First-principles data

[DFT-HSE06] Sn4SbAs2 in Fmm2: calculated band gap = 0.0 eV
[PBE0-1/3+SOC] Hg₂Cd₂STe₃ in P3m1, +0.5% biaxial strain in the (0001) plane: calculated band gap = 1.1 eV
[PBEsol+SOC] UPtSb in P63/mmc: calculated band gap = 0.0 eV
[HSE06+D3(BJ)] Sb2Si3S9 in P63/m, -1% biaxial strain in the (0001) plane: calculated band gap = 2.9 eV
[DFT-HSE06] In₂YRbCl₆ in R3: calculated band gap = 4.6 eV
[DFT-r2SCAN] Ru₃SrBa₂O₉ in R-3m, at 6 GPa: calculated band gap = 0.0 eV
[DD-RSH-CAM] Be2F3I in Cm, +1.5% uniaxial strain along [010]: calculated band gap = 8.4 eV
[DFT-HSE06] CuMn₄Te₈ in F-43m: calculated band gap = 0.0 eV
[TM] Zn₄Mg₂Se₅Te in Cm, +2% biaxial strain in the (100) plane, other dimensions held: calculated band gap = 1.2 eV
[DFT-r2SCAN] CaTeF₆ in C2/m: calculated band gap = 4.8 eV
[HSE06+D3] C₁₈H₁₄O₂Se₂ in P-1: calculated band gap = 1.4 eV
[DFT-r2SCAN] GaPt₂Fe in I4/mmm, +2% uniaxial strain along [001], other dimensions held: calculated band gap = 0.0 eV
[HSE06+D3] TiS3 in P21/m, +3.6% shear strain between [100] and [010]: calculated band gap = 0.9 eV; vs experiment: unstrained TiS3 (P21/m): band gap = 0.9 eV (77 K, photocurrent spectroscopy)
[DFT-HSE06] NiSrF₆ in R-3: calculated band gap = 4.4 eV
[DFT-r2SCAN] Ga₂In₂B₄AsP₇ in P1, P1 order with 25% unlike pairs: calculated band gap = 0.4 eV
[PBE0] Ga4BPAs4 in Imm2: calculated band gap = 1.6 eV